First-principles data

When Cu2MgSiS4 (space group I-42m) is calculated with r2SCAN+rVV10, the volume is 18 Å³ per atom. Experiment gives Cu2MgSiS4 (Pmn21) a volume of 18.83 Å³/atom (293 K, diffraction).